DFT results

Pt2Mo-type VNi2 [Immm, no. 71], +3% uniaxial strain along [001], other dimensions held by r²SCAN (remark: without LO-TO splitting) -> highest phonon wavenumber at q = 0 (without LO–TO splitting) 267 cm-1
Ta4CuPtAl4 [Amm2, no. 38] by r²SCAN (remark: without LO-TO splitting) -> highest phonon wavenumber at q = 0 (without LO–TO splitting) 360 cm-1
calcium tungstate [I41/a, no. 88], +3.38% shear strain between [110] and [001] by HISS (remark: without LO-TO splitting) -> highest phonon wavenumber at q = 0 (without LO–TO splitting) 979 cm-1 [experiment: unstrained CaWO4 (I41/a): highest zone-centre phonon = 911 cm⁻¹ (room-temperature Raman scattering)]
Mg3Te2Cl2 [I213] by PBEsol+D3 (remark: without LO-TO splitting) -> highest phonon wavenumber at q = 0 (without LO–TO splitting) 344 cm-1
zirconium germanate [I41/a, no. 88], -0.8% biaxial strain in the (100) plane by HSE (remark: without LO-TO splitting) -> highest phonon wavenumber at q = 0 (without LO–TO splitting) 815 cm-1 [experiment: unstrained ZrGeO4 (I41/a): highest zone-centre phonon = 802 cm⁻¹ (powder, Raman spectroscopy)]
ZrSi2C3 [Pmm2, no. 25] by PET-MAD-S 1.6 (machine-learned potential) (remark: without LO-TO splitting) -> highest phonon wavenumber at q = 0 (without LO–TO splitting) 836 cm-1
BSiAsN4 [R3, no. 146] by MACE-MPA-0 (machine-learned potential) (remark: without LO-TO splitting) -> highest phonon wavenumber at q = 0 (without LO–TO splitting) 967 cm-1
FePtCu2 [P4mm, no. 99], on the lattice of FeNiCu2 by r²SCAN (remark: without LO-TO splitting) -> highest phonon wavenumber at q = 0 (without LO–TO splitting) 317 cm-1
chalcopyrite CdSiAs2 [I-42d] by PET-MAD-S 1.6 (machine-learned potential) (remark: without LO-TO splitting) -> highest phonon wavenumber at q = 0 (without LO–TO splitting) 380 cm-1
Hf3Al2B4 [R32, no. 155], -1.6% uniaxial strain along [1-100] by PET-OMAD-S (machine-learned potential) (remark: without LO-TO splitting) -> highest phonon wavenumber at q = 0 (without LO–TO splitting) 765 cm-1
CsLaSe2 [R-3m, no. 166] by r²SCAN (remark: without LO-TO splitting) -> highest phonon wavenumber at q = 0 (without LO–TO splitting) 163 cm-1
K4AgCl5 [R-3m, no. 166] by GGA-PBEsol (remark: without LO-TO splitting) -> highest phonon wavenumber at q = 0 (without LO–TO splitting) 209 cm-1
ordered In0.75Al0.25Sb [P-43m, no. 215] by r²SCAN (remark: without LO-TO splitting) -> highest phonon wavenumber at q = 0 (without LO–TO splitting) 291 cm-1
MgYAu2 [Fm-3m, no. 225] by PET-OMAD-S (machine-learned potential) (remark: without LO-TO splitting) -> highest phonon wavenumber at q = 0 (without LO–TO splitting) 216 cm-1
LaIn2NC2 [P-3m1, no. 164] by GGA-PBEsol (remark: without LO-TO splitting) -> highest phonon wavenumber at q = 0 (without LO–TO splitting) 456 cm-1
Ti2Ru2C3N [Cmmm] by PET-MAD-S 1.6 (machine-learned potential) (remark: without LO-TO splitting) -> highest phonon wavenumber at q = 0 (without LO–TO splitting) 701 cm-1
CsBeAs [P-6m2, no. 187] by WC (remark: without LO-TO splitting) -> highest phonon wavenumber at q = 0 (without LO–TO splitting) 521 cm-1
Li2CdI4 [P-42m, no. 111], +2.4% biaxial strain in the (001) plane by r²SCAN (remark: without LO-TO splitting) -> highest phonon wavenumber at q = 0 (without LO–TO splitting) 293 cm-1
ordered NaBr0.5I0.5 [R-3m, no. 166] by HSE (remark: without LO-TO splitting) -> highest phonon wavenumber at q = 0 (without LO–TO splitting) 178 cm-1
Cu2GaBTe4 [I-4, no. 82], -1% uniaxial strain along [100] by r²SCAN (remark: without LO-TO splitting) -> highest phonon wavenumber at q = 0 (without LO–TO splitting) 483 cm-1
AgZn2InO4 [I-42m, no. 121] by PET-MAD-S 1.6 (machine-learned potential) (remark: without LO-TO splitting) -> highest phonon wavenumber at q = 0 (without LO–TO splitting) 578 cm-1
Ru2NiAl3 [P-3m1], at 7.5 GPa by PET-OMat-S (machine-learned potential) (remark: without LO-TO splitting) -> highest phonon wavenumber at q = 0 (without LO–TO splitting) 372 cm-1
ordered Ti0.5Hf0.5Ga0.5Al0.5 [Pmmm, no. 47], on the lattice of TiNbGaAl by HISS (remark: without LO-TO splitting) -> highest phonon wavenumber at q = 0 (without LO–TO splitting) 355 cm-1
Ba2Ag2S2Se [C2/m, no. 12], -1.5% biaxial strain in the (001) plane by GGA-PBEsol (remark: without LO-TO splitting) -> highest phonon wavenumber at q = 0 (without LO–TO splitting) 267 cm-1